Calculated properties

r2SCAN run on Y2GaInN4 (Cm) finished: average electron effective mass = 0.16 m0
RPBE run on SnBi (Cmce, no. 64), -0.75% [010] uniaxial strain finished: atomic volume = 31.9 Å³/atom
PBEsol run on Sr2Ge (P63/mmc) finished: E_f = -0.50 eV/atom
r2SCAN run on Hf8C5 (R-3m, no. 166), (0001) in-plane biaxial strain of -1% finished: unit-cell edge length a = 6.477 Å, unit-cell edge length c = 16.04 Å, crystal density = 12.72 g cm⁻³, mean distance to the closest neighbouring atom = 2.256 Å, distance from carbon to the closest atom in its first coordination shell = 2.245 Å, longest C–X distance (X = first-shell neighbor) = 2.301 Å
HSE06@PBE run on InGa3P3As (Cm) finished: calculated lowest direct band-gap energy E_dir = 1.462 eV
WC run on KSnSb (P63mc, no. 186) finished: atomic volume = 35.6 Å³/atom [experiment: volume = 35.89 Å³/atom (diffraction)]
PBEsol run on In2GaAlSe6 (P-6m2, no. 187), at 1 gigapascals finished: unit-cell edge length a = 4.150 Å, unit-cell edge length c = 16.05 Å, crystal density = 5.552 g cm⁻³, mean distance to the closest neighbouring atom = 2.552 Å, distance from indium to the closest atom in its first coordination shell = 2.779 Å, longest In–X distance (X = first-shell neighbor) = 2.789 Å
r2SCAN run on beta-tridymite SiO2, at 4 gigapascals finished: unit-cell edge length a = 5.194 Å, unit-cell edge length c = 8.472 Å, crystal density = 2.016 g cm⁻³, mean distance to the closest neighbouring atom = 1.590 Å, min. NN distance for Si = 1.589 Å [experiment: SiO2 (high tridymite, P63/mmc) at ambient pressure: density = 2.2 g/cm³ (high-temperature form); SiO2 (high-tridymite, P63/mmc) at ambient pressure: a = 5.04, c = 8.24 Å]
AM05 run on Mg2SeTe (R3m, no. 160) finished: calculated energy band gap = 1.83 eV
r2SCAN run on NiFe (P4mm) finished: density of states N(E) averaged over approximately E_F ± 0.2 eV = 0.708 states/eV per atom, spin polarization near the Fermi level = -58.75 %, largest local magnetic moment (spin contribution) = 2.921 μB [experiment: Fe0.5Ni0.5 (alloy, Fm-3m): ordered moment = 2.6 μB (for Fe, neutron diffraction and magnetometry)]
PBEsol run on NbRuN2 (P-6) finished: crystal density = 8.551 g cm⁻³, mean distance to the closest neighbouring atom = 2.013 Å, unit-cell edge length a = 5.114 Å, unit-cell edge length c = 5.710 Å, avg. NN distance at the Nb site (6 neighbors) = 2.146 Å
PBE run on K8LiAlP4 (C2/m, no. 12), biaxially strained by +1.5% in the (010) plane, cell otherwise fixed (remark: doubtful: the gap is so narrow that the bands may be crossed or inverted) finished: calculated lowest direct band-gap energy E_dir = 0.022 eV